{"formula": "YAlTeO6", "sg": "P-31c", "xc": "r2SCAN+rVV10", "heat of formation [eV per atom]": -2.66}
{"formula": "K2Ag2SnSe4", "sg": "P2/c", "xc": "G₀W₀@r2SCAN, before the exciton", "one-shot GW bandgap before subtracting the exciton binding energy [eV]": 2.13}
{"formula": "Pd2Sn3", "sg": "P63/mmc", "xc": "r²SCAN", "volume [Å³/atom]": 21.5}
{"formula": "FeB-type LaCu", "case": "nonmagnetic calculation", "xc": "r²SCAN", "volumetric mass density [g cm⁻³]": 6.84, "cohesive energy of the solid [eV per atom]": 4.08, "total DOS at the Fermi energy [per eV per atom]": 0.603}
{"formula": "Mg3ZnTe4", "sg": "P-43m", "xc": "r2SCAN+rVV10", "volumetric mass density [g cm⁻³]": 4.20, "formation energy ΔEcp relative to the most competing phases [meV atom⁻¹]": 15, "cohesive energy of the solid [eV per atom]": 3.03}
{"formula": "Cs4InI5", "sg": "I4", "xc": "r2SCAN+rVV10", "remark": "the crystal is unstable", "reaction energy for release of solid iodine [eV per I atom]": 0.49}
{"formula": "NdScO3", "sg": "Pnma", "xc": "r2SCAN+U", "volumetric mass density [g cm⁻³]": 6.07, "formation energy ΔEcp relative to the most competing phases [meV atom⁻¹]": -47, "expt.": "density 6.122 g/cm³ (perovskite, from unit-cell volume)"}
{"formula": "γ-CuTi-type TiAg", "xc": "PBEsol+DMFT at 600 K with a fixed double counting", "magnetic-ion contribution to the states at the poorer edge of the DMFT gap (0 if there is no gap or a wide band sets it) [%]": 0.00}
{"formula": "Dy2Al3Si2", "sg": "C2/m", "xc": "the RPA on the bulk modulus (on r2SCAN's orbitals)", "bulk modulus in the random-phase approximation [GPa]": 91}
{"formula": "Sc3VO6", "sg": "R-3", "xc": "r2SCAN+DMFT at 600 K", "relative contribution of one type of magnetic ion to the states at the poorer band edge (DMFT) [%]": 84}
{"formula": "MgMo2O4", "sg": "I-4m2", "xc": "r²SCAN", "volumetric mass density [g cm⁻³]": 6.23, "formation energy ΔEcp relative to the most competing phases [meV atom⁻¹]": 154, "cohesive energy of the solid [eV per atom]": 5.58}
{"formula": "inverse Heusler Fe2CoGa", "xc": "r²SCAN", "max. atomic moment [Bohr magnetons]": 2.79, "magnetization [T]": 1.59, "unsigned degree of spin polarisation at EF [%]": 51, "energy by which FM order is favored over the best competing order [meV per magnetic atom]": 104, "expt.": "Fe2CoGa (L2_1, Fm-3m): saturation moment per atom 1.27 μB"}
{"formula": "Ti2MoTl", "sg": "P4/mmm", "xc": "r²SCAN", "volume [Å³/atom]": 17.6}
{"formula": "MnFe5", "sg": "P4/mmm", "case": "(001) surface", "xc": "r²SCAN", "surface energy γ [J/m²]": 1.81}
{"formula": "YPtBi", "sg": "F-43m", "xc": "r²SCAN", "modulus of rigidity [GPa]": 46, "tensile modulus [GPa]": 120}
{"formula": "double perovskite Ca2CoTeO6", "case": "transition: Néel", "xc": "HSE06 fit to orders, Monte Carlo", "T_N (HSE06, fit to magnetic configurations) [K]": 9, "expt.": "Néel temperature 10 K (on a powder)"}